Task: estimate the DFT (PBE) result for β-quartz SiO2 (under biaxial strain of -1% in the (10-10) plane).
Answer: energy relative to the unstrained cell 1.910 meV/atom and mean in-plane stress, positive in tension -2.089 GPa

Task: estimate the DFT (PBEsol) result for CaF2 in Fm-3m (+2.4% biaxial strain in the (001) plane).
Answer: static permittivity 9.0
In experiments on unstrained CaF2 (Fm-3m), the static permittivity is 6.7.

Task: estimate the DFT-LDA result for ordered Hf0.75Zr0.25O2 in P-42m (+2% uniaxial deformation along [001], cell otherwise fixed).
Answer: energy relative to the unstrained cell 4.294 meV/atom and uniaxial stress, positive in tension 6.737 GPa

Task: estimate the GFN1-xTB (tight binding) result for ordered WSe0.25S1.75 in Cm (under biaxial strain of -1.2% in the (100) plane) (remark: doubtful).
Answer: mean electron mass 0.71 m_e

Task: estimate the SCAN result for W2Mo2S3Se5 in P3m1 (remark: doubtful: it includes the strain energy of another functional's geometry).
Answer: energy of formation -0.70 eV/atom

Q: What does MACE-MPA-0 (machine-learned potential) give for cubic BaTiO3 in Pm-3m (initial space group: Pm-3m)?
A: The energy of formation is -3.22 eV/atom.
In experiments on BaTiO3 (P4mm), the formation enthalpy is -1659.8 kJ/mol (298 K).

Task: estimate the DFT (PBE) result for C54 TiSi2 in Fddd (+1.5% [100] uniaxial strain).
Answer: density of states within about 0.2 eV of the Fermi level 0.372 states/eV per atom, energy relative to the unstrained cell 2.511 meV/atom and uniaxial stress, positive in tension 4.071 GPa

Task: estimate the TPSS result for ordered Ta0.5Nb0.5N in P-6m2 (remark: doubtful).
Answer: density of states within about 0.2 eV of the Fermi level 0.063 states/eV per atom

Q: What does DFT (PBE) give for tetragonal perovskite SrRuO3 in I4/mcm?
A: The density is 6.322 g/cm³, the mean distance to the nearest neighbour is 2.116 Å, the lattice constant a is 5.560 Å, the lattice constant c is 8.045 Å and the shortest distance from Ru to another atom is 2.000 Å.
As measured, SrRuO3 (orthorhombic, Pnma) has a density of 6.484 g/cm³.

Task: estimate the DFT (PBEsol) result for Sr2AlNbO6 in P4/mmm (+0.75% uniaxial strain along [100]) (remark: doubtful).
Answer: hole mass (harmonic mean over directions) 1.363 m_e

Task: estimate the MACE-MPA-0 (machine-learned potential) result for the sodium chromium oxide NaCrO2 in C2/m.
Answer: volume 10.9 Å³/atom

Task: estimate the PBEsol+D3 result for defect chalcopyrite CdAl2S4 in I-4.
Answer: mean electron mass 0.26 m_e

Q: What does DFT (PBEsol) give for intermetallic VFe2Al in Fm-3m?
A: The volume is 11.2 Å³/atom.

Q: What does DFT (PBEsol) give for rutile MgF2 in P42/mnm?
A: The shear modulus (Hill average) is 51.57 GPa, the Young's modulus (Hill average) is 132.3 GPa, the elastic constant C11 is 136.2 GPa, the elastic constant C12 is 92.49 GPa and the elastic constant C13 is 64.43 GPa.
Measurements on it find a shear modulus of 53.9 GPa, a Young's modulus of 137 GPa, a C11 of 140.8 GPa (single crystal, 300 K), a C12 of 88 GPa (single crystal) and a C13 of 62 GPa (single crystal).

Q: What does DFT (r2SCAN) give for intermetallic TiTaAl2 in Pmmm (at a pressure of 3 GPa)?
A: The density of states within about 0.2 eV of the Fermi level is 0.546 states/eV per atom.

Q: What does DFT-LDA give for the zirconium silver carbide Zr2AgC in P63/mmc (under biaxial strain of +1% in the (0001) plane)?
A: The density of states within about 0.2 eV of the Fermi level is 0.873 states/eV per atom.

Q: What does SevenNet-0 (machine-learned potential) give for the indium silver oxide In3Ag5O4 in C2/m (remark: without LO-TO splitting)?
A: The top optical phonon is 463 cm-1.

Q: What does revPBE give for B2S2Te in I41md?
A: The computed smallest direct gap is 1.808 eV.

Q: What does DFT (PBE) give for TaVO4 in Cmmm (spins alternating (110) planes)?
A: The largest spin moment on one atom is 1.723 μB and the energy relative to the ferromagnetic start is 17.04 meV per V atom.

Q: What does DFT (PBEsol) give for the niobium hydride NbH in I4/mmm (under biaxial strain of +0.75% in the (001) plane)?
A: The volume is 9.9 Å³/atom.

Q: What does DFT (PBEsol) give for ordered In0.5Sc0.5N in P3m1?
A: The mean electron mass is 0.20 m_e.

Task: estimate the TPSS result for CoFe in C2/m (remark: doubtful: it includes the strain energy of another functional's geometry).
Answer: energy relative to the P21/m order -15.52 meV/atom

Q: What does PET-OMat-S (machine-learned potential) give for In2GaAlAs3P in Cm (+2.4% biaxial strain in the (001) plane)?
A: The energy relative to the unstrained cell is 9.354 meV/atom and the mean in-plane stress, positive in tension is 2.374 GPa.

Task: estimate the PBE0 result for zircon-type LuVO4 in I41/amd.
Answer: computed smallest direct gap 5.206 eV
Experiment gives LuVO4 (I41/amd) a band gap of 3.8 eV (single crystal).

Q: What does Tersoff (force field) give for Ge5Si7 in P3m1 (-0.5% biaxial strain in the (10-10) plane)?
A: The energy relative to the unstrained cell is 0.613 meV/atom and the mean in-plane stress, positive in tension is -0.941 GPa.

Task: estimate the DFT (PBE) result for InGaPAs in R3m (under biaxial strain of -0.75% in the (0001) plane).
Answer: volume 24.8 Å³/atom

Q: What does DFT-LDA give for Hf2Ti2N3 in R3m?
A: The volume is 11.5 Å³/atom.

Q: What does DFT (PBE) give for intermetallic CoAuAl in P3m1?
A: The net moment is 0.30 μB/atom.

Task: estimate the DFT-LDA result for an isolated sheet of ordered In0.5Ga0.5S (+2% in-plane biaxial strain) (remark: doubtful).
Answer: ionization energy 6.17 eV

Q: What does DFT-LDA give for 211 MAX phase Nb2AlC?
A: The density of states within about 0.2 eV of the Fermi level is 0.399 states/eV per atom.

Q: What does rev-vdW-DF2 give for an isolated sheet of GeSb2Se4 (+1% in-plane uniaxial strain perpendicular to the shortest lattice vector)?
A: The energy relative to the unstrained cell is 0.508 meV/atom and the uniaxial stress, positive in tension is 0.836 N/m.

Q: What does DFT (PBE) give for TaZr3C2Ge2 in Cmm2?
A: The density of states within about 0.2 eV of the Fermi level is 0.524 states/eV per atom.